Simulation summary

Q: What does HSEsol give for Hf2VN3 (P21/m) (spins ferromagnetic)?
A: The net magnetization is 0.36 μ_B/atom.

Task: estimate the PBEsol result for Mg2GeSiO6 (Cc).
Answer: lattice parameter a 9.514 Å, lattice constant b 8.908 Å, cell length c 5.087 Å, crystal density 3.863 g/cm^3, ⟨d_NN⟩ 1.752 Å and angle β between the conventional lattice vectors a and c 101.9 °

Q: What does MS2 give for AlGaN2 (R-3m)?
A: The theoretical electronic band gap is 2.71 eV.

Task: estimate the PW91 result for HfSnS2Se2 (C2).
Answer: reciprocal of the direction-averaged inverse hole effective mass 0.823 m₀

Task: estimate the LDA result for AgAu₂ (#71).
Answer: lowest zone-centre optic mode frequency (negative when imaginary) 74.98 cm⁻¹

Q: What does LDA give for a sheet of CdSeMoO6?
A: The conduction band minimum below the vacuum level is 5.47 eV.

Q: What does PBEsol give for normal spinel In₂MgO₄ (remark: without LO-TO splitting)?
A: The top zone-centre optical mode is 580 cm⁻¹.

Q: What does PBEsol give for Ge₂Ir₅PdSi (#38) (at 3 GPa)?
A: The atomic volume is 14.3 Å³ per atom.

Task: estimate the PBE result for Fe2CoNi (P2/m).
Answer: electronic density of states near the Fermi level (within about 0.2 eV) 0.976 states/eV per atom, Fermi-surface average of v_F 2.687 10⁵ m/s, spin polarization near the Fermi level -36.60 % and max. atomic spin moment m_s 2.437 Bohr magnetons

Task: estimate the PBE result for CrMoN₂ (#194) (remark: doubtful).
Answer: electronic density of states near the Fermi level (within about 0.2 eV) 0.639 states/eV per atom

Task: estimate the LDA result for Pb4SSeTe2 (Pm).
Answer: theoretical smallest valence-to-conduction band gap at the same k-point 0.528 eV

Task: estimate the GFN1-xTB (tight binding) result for MoNbS₈W₂ (#156).
Answer: electronic density of states near the Fermi level (within about 0.4 eV) 0.252 states/eV per atom

Task: estimate the PBE0@PBE result for MgO₆Zn₅ (#156) (ε_biax = +2% in the (0001) plane).
Answer: theoretical electronic band gap 3.41 eV

Task: estimate the r2SCAN result for GeMnS₂ (#12) (ε_biax = -1.5% in the (001) plane).
Answer: theoretical electronic band gap 0.56 eV

Task: estimate the PET-OMat-S (machine-learned potential) result for Hg2Zn3SeTe4 (Imm2) (+3% biaxial strain in the (001) plane, other dimensions held).
Answer: elastic strain energy 14.18 meV/atom and half-trace of the in-plane stress tensor (compression negative) 2.274 GPa

Task: estimate the PBEsol result for BaCaMn2Bi4 (P4mm) (+2% biaxial strain in the (100) plane) (remark: not the ground state).
Answer: spin polarization near the Fermi level -19.64 %, max. atomic spin moment m_s 3.699 Bohr magnetons, elastic strain energy 4.181 meV/atom and half-trace of the in-plane stress tensor (compression negative) 1.205 GPa

Task: estimate the LDA result for cubic O₃PbTi.
Answer: atomic volume 11.8 Å³ per atom
In experiments on O3PbTi (P4mm), the volume is 12.66 Å³/atom (90 K, diffraction).

Q: What does PET-OMAD-S (machine-learned potential) give for ZrNbCN (P4/mmm) (P4/mmm order with 33% unlike pairs)?
A: The ΔH_f is -1.21 eV/atom.

Task: estimate the PBE result for NiSnSb (Pbca).
Answer: max. atomic spin moment m_s 0.000 Bohr magnetons

Task: estimate the PBE result for Hg5Se2Te3 (R3m).
Answer: lattice parameter a 4.599 Å, cell length c 56.23 Å, crystal density 7.468 g/cm^3, ⟨d_NN⟩ 2.776 Å, shortest Te–neighbor distance in the first coordination shell 2.848 Å and longest center-to-vertex distance in the Te coordination polyhedron 2.882 Å

Q: What does LDA+SOC give for Al₂AsSb (#156)?
A: The c44 is 26.66 GPa, the Voigt-Reuss-Hill Poisson ratio ν_VRH is 0.277, the empirically predicted hardness H_V is 5.035 GPa, the aggregate compressional wave velocity V_P is 5.122 km s⁻¹, the transverse elastic wave velocity in the polycrystal is 2.846 km s⁻¹ and the Debye characteristic temperature from elastic data is 321.6 K.

Task: estimate the B3LYP result for H2NiO2 (P-3m1) (at 1 GPa).
Answer: max. atomic spin moment m_s 1.686 Bohr magnetons
When H2NiO2 (beta, brucite type, P-3m1) at ambient pressure is measured, the ordered moment is 2 μB (powder, for Ni, neutron diffraction).

Task: estimate the PET-OMat-S+D3(BJ) (machine-learned potential) result for HfTiS4 (P-3m1) (-1% biaxial strain in the (0001) plane) (remark: without LO-TO splitting).
Answer: top zone-centre optical mode 365 cm⁻¹

Task: estimate the RPBE result for LaO₃Y (#164) (ε_biax = +3.6% in the (0001) plane).
Answer: elastic strain energy 24.48 meV/atom and half-trace of the in-plane stress tensor (compression negative) 6.673 GPa

Q: What does PBEsol give for GeSeSn₂Te₂ (#164) (ε_biax = -1.6% in the (0001) plane)?
A: The half-trace of the in-plane stress tensor (compression negative) is -1.182 GPa.

Q: What does LDA (VWN) give for cubic O₃SrTa (remark: doubtful)?
A: The electronic density of states near the Fermi level (within about 0.2 eV) is 0.235 states/eV per atom.

Q: What does LDA give for MgS₆Zn₅ (#156)?
A: The atomic volume is 19.2 Å³ per atom.

Q: What does WC give for O₃SrTi (#99) (remark: doubtful: it includes the strain energy of another functional's geometry)?
A: The relative total energy (R3m phase taken as zero) is -2.61 meV/atom.

Q: What does PET-OMat-S (machine-learned potential) give for TaW₄ (#69)?
A: The atomic volume is 16.5 Å³ per atom.

Task: estimate the PBE result for CHf₄N₃ (#65) (ε_biax = +1% in the (001) plane).
Answer: longest center-to-vertex distance in the C coordination polyhedron 2.279 Å and strain along the (001) plane normal -0.592 %

Task: estimate the PBEsol result for Ba₂O₉SrTi₃ (#65) (ε_biax = -2% in the (001) plane) (remark: doubtful).
Answer: reciprocal of the direction-averaged inverse hole effective mass 1.138 m₀

Q: What does PBEsol give for FeIrO₆Sr₃ (#167)?
A: The crystal density is 6.935 g/cm^3, the ⟨d_NN⟩ is 2.158 Å, the lattice parameter a is 9.549 Å, the cell length c is 11.04 Å and the average distance from the Fe site to its 6 nearest neighbors is 2.112 Å.